## tetragonal ordered Mg$_{0.5}$Zn$_{0.5}$O (space group P-4m2), (100) plane strained biaxially by -1.2%
HSE06@PBE results
calculated lowest direct band-gap energy E$_{dir}$: 3.612 eV
experiment: Mg0.5Zn0.5O (alloy, P63mc): band gap 4.5 eV (film)

## RuAl2 (space group I4/mmm), at 20 GPa
LDA results
remark: without LO-TO splitting
highest-frequency Γ mode without LO–TO splitting: 507 cm⁻¹

## Ti2CrCN2 (space group P-3m1)
PBE results
density of electronic states g(E) within roughly 0.2 eV on either side of the Fermi level: 0.300 states/eV per atom
spin polarization near the Fermi level: -13.11 %
largest local magnetic moment (spin contribution): 2.408 μB
unscreened plasma energy averaged over polarisation directions: 4.491 eV
ω$_p$ (basal plane): 4.698 eV
free-carrier plasma energy in the c direction: 4.046 eV

## orthorhombic AlB$_2$N$_2$P (space group Imm2), (001) plane strained biaxially by -1.2%
PBEsol results
cell volume per atom: 13 A^3/atom